Calculated properties

Compound, Symmetry, observed, Functional, Result
tetragonal LiCdPO4, "I-4, No. 82", -, DFT-r2SCAN, ρ 3.854 g/cm3; average distance from each atom to its closest neighbor 1.698 Å; unit-cell parameter a 4.979 Å; c-axis lattice parameter 7.450 Å; average distance from the Li site to its 4 nearest neighbors 1.965 Å
rhombohedral Ti2B (titanium boride), "R3m, No. 160", -, DFT-r2SCAN, ρ 4.448 g/cm3; average distance from each atom to its closest neighbor 2.302 Å; unit-cell parameter a 2.988 Å; c-axis lattice parameter 30.87 Å; average Ti-site bond length (first coordination sphere) 2.747 Å
rhombohedral SbGaS3, "R3c, No. 161", -, DFT-r2SCAN, ρ 4.228 g/cm3; average distance from each atom to its closest neighbor 2.393 Å; unit-cell parameter a 6.709 Å; c-axis lattice parameter 17.39 Å; avg. distance from Ga to its 6 NNs 2.527 Å
monoclinic VSeCl, "C2/m, No. 12", -, rVV10, ρ 4.488 g/cm3; average distance from each atom to its closest neighbor 2.462 Å; b-axis length 3.319 Å; c-axis lattice parameter 5.884 Å; average distance from the Se site to its 3 nearest neighbors 2.455 Å
TiHfCr4, F-43m, -, DFT-r2SCAN, ρ 8.621 g/cm3; average distance from each atom to its closest neighbor 2.593 Å; unit-cell parameter a 6.943 Å; average distance from the Hf site to its 16 nearest neighbors 2.911 Å
WRu2Cu, Fm-3m, -, DFT-r2SCAN, ρ 13.58 g/cm3; average distance from each atom to its closest neighbor 2.614 Å; unit-cell parameter a 6.036 Å; average distance from the Ru site to its 12 nearest neighbors 2.748 Å
zircon-type scandium orthovanadate, "I4_1/amd, No. 141", "density 3600 kg/m³, a = 6.779, c = 6.135 Å (zircon, 300 K, neutron powder diffraction)", DFT-r2SCAN, ρ 3.748 g/cm3; average distance from each atom to its closest neighbor 1.778 Å; unit-cell parameter a 6.798 Å; c-axis lattice parameter 6.132 Å; smallest separation between any vanadium atom and another atom 1.707 Å
HgTlGaSnBr4, Cm, -, DFT-r2SCAN, ρ 5.832 g/cm3; average distance from each atom to its closest neighbor 3.002 Å; unit-cell parameter a 13.68 Å; b-axis length 4.389 Å; c-axis lattice parameter 9.420 Å; cell angle beta (conventional cell) 113.2 °
AgAl, Cmcm, -, DFT-r2SCAN, ρ 6.704 g/cm3; average distance from each atom to its closest neighbor 2.625 Å; unit-cell parameter a 2.958 Å; b-axis length 10.46 Å; c-axis lattice parameter 4.317 Å; average distance from the Al site to its 7 nearest neighbors 2.798 Å
tetragonal LaAg2Si2 (lanthanum silver silicide), "I4/mmm, No. 139", "a = 4.295, c = 10.64 Å (diffraction)", DFT-PBEsol, ρ 7.147 g/cm3; average distance from each atom to its closest neighbor 2.615 Å; unit-cell parameter a 4.259 Å; c-axis lattice parameter 10.53 Å; average distance from the La site to its 16 nearest neighbors 3.308 Å
tetragonal Cd3IrAu2 intermetallic, "P4/mmm, No. 123", -, DFT-r2SCAN, ρ 14.24 g/cm3; average distance from each atom to its closest neighbor 2.862 Å; unit-cell parameter a 3.055 Å; c-axis lattice parameter 11.54 Å; average Cd-site bond length (first coordination sphere) 2.979 Å
hexagonal NbPdSi (niobium palladium silicide), "P6_3/mmc, No. 194", -, DFT-r2SCAN, ρ 8.283 g/cm3; average distance from each atom to its closest neighbor 2.592 Å; unit-cell parameter a 4.261 Å; c-axis lattice parameter 5.799 Å; average distance from the Si site to its 11 nearest neighbors 2.756 Å
TaNiCo3Cu, R3m, -, DFT-r2SCAN, ρ 11.05 g/cm3; average distance from each atom to its closest neighbor 2.443 Å; unit-cell parameter a 4.615 Å; c-axis lattice parameter 11.73 Å; avg. distance from Cu to its 6 NNs 2.366 Å; avg. distance from Co to its 6 NNs 2.327 Å
monoclinic NbOCl2Br, "C2/m, No. 12", -, r²SCAN+D3(BJ), ρ 3.585 g/cm3; average distance from each atom to its closest neighbor 2.219 Å; unit-cell parameter a 13.09 Å; b-axis length 3.799 Å; c-axis lattice parameter 11.30 Å; cell angle beta (conventional cell) 121.1 °
VNb2TaC4, Pmmm, -, DFT-r2SCAN, ρ 9.016 g/cm3; average distance from each atom to its closest neighbor 2.183 Å; unit-cell parameter a 3.127 Å; b-axis length 4.404 Å; c-axis lattice parameter 6.229 Å; average distance from the V site to its 6 nearest neighbors 2.190 Å
Na2InGaSe4, I-42m, -, DFT-HSE06, ρ 3.945 g/cm3; average distance from each atom to its closest neighbor 2.555 Å; unit-cell parameter a 5.761 Å; c-axis lattice parameter 13.86 Å; average distance from the Se site to its 4 nearest neighbors 2.683 Å